{"compound": "AlPO4", "space_group": "I-4, No. 82", "system": "+2% biaxial strain in the (001) plane, other dimensions held", "method": "r2SCAN meta-GGA", "minimum optical phonon frequency ω_min at the Γ point (imaginary modes negative) [cm⁻¹]": 110.2, "average electronic part of the relative permittivity": 2.053, "polarization-averaged long-wavelength refractive index": 1.433, "birefringence Δn (n_e − n_o)": 0.000, "measured": "unstrained AlPO4 (P3221): electronic permittivity 2.35 (along c, optical value quoted from Weber's handbook); unstrained AlPO4 (berlinite, P3121): refractive index 1.524 (at 589 nm)"}
{"compound": "Ga5CuSe8", "space_group": "F-43m, No. 216", "method": "optB88-vdW", "average DOS within approximately ±0.4 eV of the Fermi level [states/eV per atom]": 0.273}
{"compound": "AlGaInAs3", "space_group": "Cm, No. 8", "method": "PBE+D3(BJ)", "E_form [eV per atom]": -0.30}
{"compound": "TaNb3P4", "space_group": "Cc", "system": "Cc order with 38% unlike pairs", "method": "DFT (PBEsol)", "E_form [eV per atom]": -1.08}